First-principles data

crystal & symmetry & system & observed & functional & remark & result \\
\hline
RuGaF6 & R-3 & - & - & r²SCAN+D3(BJ) & - & largest spin moment on one atom 0.733 μB \\
Cr4Al & I4/m & - & - & LAK & doubtful: it includes the strain energy of another functional's geometry & energy of formation 0.4 eV per atom \\
wolframite-type NiMoO4 & P2/c & at 20 GPa & NiMoO4 (C2/m) at ambient pressure: ordered moment 1.62 μB (for Ni, 1.5 K, neutron powder diffraction) & r2SCAN & - & largest spin moment on one atom 1.573 μB \\
KInO2 & R-3m & - & - & LDA & - & theoretical band gap 0.6 eV \\
Ni5GaP & P4/mmm & +1% biaxial strain in the (100) plane & - & HSE03 & - & density of states within about 0.2 eV of the Fermi level 0.110 states/eV per atom; energy relative to the unstrained cell 2.046 meV/atom; mean in-plane stress, positive in tension 2.836 GPa \\
VAu2 & Cmcm & +3.6% biaxial strain in the (010) plane & - & HSE06 & doubtful: the result may have an error that comes from the set-up or the analysis & largest spin moment on one atom 2.543 μB \\
C28H12F4N4O2S2 & P-1 & at 4 GPa & C28H12F4N4O2S2 (P-1) at ambient pressure: volume 11.58 Å³/atom (298 K, diffraction) & PET-MAD-S 1.6+D3(BJ) (machine-learned potential) & - & volume 9 Å³ per atom \\
AgAu3Ga4O8 & R-3m & on the lattice of AgAu3In4O8 & - & GW (G0W0 from r²SCAN) & - & theoretical smallest direct gap 0.975 eV \\
NaZnAsO4 & I-4 & - & - & PBEsol & - & static permittivity 7 \\
Ir5Al & P4/mmm & - & - & PET-OMat-S (machine-learned potential) & - & lowest optical phonon at the zone centre (negative if imaginary) 71.88 cm⁻¹ \\
In2Al2P3Sb & Cm & - & - & PBEsol & - & longitudinal speed of sound in a polycrystal 5.157 km/s; transverse speed of sound in a polycrystal 2.825 km/s; elastic Debye temperature 322.3 K \\
Sn2Cd2S3Te & P4mm & on the lattice of Pb2Cd2S3Te & - & PBEsol & - & density of states within about 0.2 eV of the Fermi level 0.073 states/eV per atom \\